Calculated properties

* Pd (Fm-3m), (111) surface, 4.6 Å film: revPBE density of states N(E) averaged over approximately E_F ± 0.2 eV 2.418 states/eV per atom
* trigonal ordered InAs0.5Sb0.5 (P3m1), (11-20)-oriented surface, 4.5-Å-thick slab: HSEsol calculated band-gap energy 2.15 eV [experimental value: InAs0.5Sb0.5 (alloy, zinc blende, F-43m): band gap 0.11 eV (film, 5 K, magneto-infrared transmission)]
* hexagonal V2WC3 (P-62c), (10-10)-oriented surface, 8.5-Å-thick slab: DFT-PBEsol calculated band-gap energy 0.00 eV
* orthorhombic Cd3SSeTe (Imm2), (100)-oriented surface, 8.9-Å-thick slab: revTPSS ionization potential 5.48 eV
* PbSb2O6-type calcium metaantimonate (P-31m): DFT-r2SCAN calculated band-gap energy 3.59 eV [experimental value: band gap 3.6 eV (layered structure)]
* K2PtCl6-type rubidium hexachlorotitanate, (111)-oriented surface, 5.9-Å-thick slab: DFT (LDA) (remark: doubtful: it includes the strain energy of another functional's geometry) specific surface energy 0.11 J/m^2
* trigonal Pt2TlS3 (P-3m1), substitutional Pb on the Tl site, on 1 of 6 sublattice sites: DFT-PBE (remark: doubtful) ΔE_sub 0.66 eV
* tetragonal Co2PtPdSi2 (P-4m2), substitutional In on the Pd site, on 1 of 4 sublattice sites: SCAN (remark: doubtful: it includes the strain energy of another functional's geometry) ΔE_sub 1.62 eV